Computed values

Compound & Space group & System & Functional & Result & expt. \\
\hline
BaB$_2$HfO$_6$ & R$\bar{3}$, #148 & - & DFT-HSE06 & calculated E$_{gap}$ 6.65 eV & - \\
Rb$_2$PdH$_6$ & Fm$\bar{3}$m, #225 & +1.6% [110] uniaxial strain, lateral dimensions fixed & M05-2X & calculated E$_{gap}$ 6.67 eV & - \\
In$_3$Al$_3$P$_2$Sb$_4$ & P3m1, #156 & under 6 GPa & GAM & average volume per atom 27.4 Å^3/atom & - \\
LiTaTe2 & P63/mmc & - & DFT-r2SCAN & average volume per atom 22.8 Å^3/atom & - \\
CrAg8 & I4/mmm & - & DFT-PBEsol & minimum optical phonon frequency ω$_{min}$ at the Γ point (imaginary modes negative) 94.86 cm^-1 & - \\
Cs$_2$La$_2$ZnCdTe$_6$ & Amm2, #38 & - & SevenNet-l3i5 (machine-learned potential) & formation energy -1.18 eV atom⁻¹ & - \\
L12 trinickel silicide & - & +2.25% shear, axes [110] and [001] & GFN1-xTB (tight binding) & minimum optical phonon frequency ω$_{min}$ at the Γ point (imaginary modes negative) -63.25 cm^-1 & - \\
calcium nitride hydride & R$\bar{3}$m, #166 & - & DFT-PBEsol & average volume per atom 15.5 Å^3/atom & Ca2NH (Fd-3m): volume 16.28 Å³/atom (293 K, diffraction) \\